* ZrNCl, 2D slab, ε_biax = -1.2% in plane: HSE06@PBE calculated minimum direct energy gap 3.270 eV
* monoclinic AlB₂N₂Sb (space group Cm, #8): rVV10 (remark: doubtful: the gap is so narrow that the bands may be crossed or inverted) calculated minimum direct energy gap 1.123 eV
* ZrGeSi2O8 (space group C2/m), +2.4% biaxial strain in the (001) plane: GW (G0W0 from PBE) calculated minimum direct energy gap 4.782 eV
* orthorhombic ordered Sn₀.₂₅Ge₀.₂₅Si₀.₅O₂ (space group Imm2, #44): HSE06@PBE calculated minimum direct energy gap 4.474 eV
* ZnTa2O6 (space group P42/mnm): PBE+U calculated minimum direct energy gap 2.922 eV; vs experimental value: ZnTa2O6 (Pbcn): band gap = 4.36 eV
* hexagonal AlBNP (space group P-6m2, #187): PBE+D3 calculated minimum direct energy gap 0.932 eV
* 4H-SiC (space group P63mc), +1% biaxial strain in the (10-10) plane: GFN1-xTB (tight binding) calculated minimum direct energy gap 3.080 eV; vs experimental value: unstrained SiC (3C, F-43m): smallest direct gap = 5.8 eV (X5v-X1c critical point transition, assigned with band calculation, reflectivity)
* perovskite LaLuO₃, +3% strain along the [001] axis, no transverse cell relaxation: SCAN calculated minimum direct energy gap 4.668 eV; vs experimental value: LaLuO3 (Pnma): optical gap = 5.6 eV (at an unstated temperature, on a single crystal)